compound  symmetry  system  theory  remark  phonon-limited resistivity at 300 K [μΩ cm]  experimental value
Al2PdRu  Fm-3m, cubic  -  DFT (PBEsol)  -  7.5  -
AlTiSi  P-62m, hexagonal  -  DFT (PBEsol)  -  66.8  -
Ti2NP  P63/mmc, hexagonal  -  DFT (PBEsol)  -  18.1  -
ScMg3  P63/mmc, hexagonal  -  DFT (PBEsol)  -  22.8  -
Al2Sr  P4/nmm, tetragonal  -  DFT (PBEsol)  -  48.1  -
Co2LaB2  I4/mmm, tetragonal  pressurized to 3 GPa  DFT (r2SCAN)  -  21.7  Co2LaB2 (I4/mmm) at ambient pressure: resistivity = 70 μΩ cm (polycrystal, 300 K, DC four-probe)
CuRh2  P-3m1  -  DFT (PBEsol)  doubtful  6.3  -
β-Sn  I41/amd  -1% biaxial strain in the (110) plane  DFT (r2SCAN)  -  10.0  unstrained Sn (I41/amd): resistivity = 11.4 μΩ cm (293 K)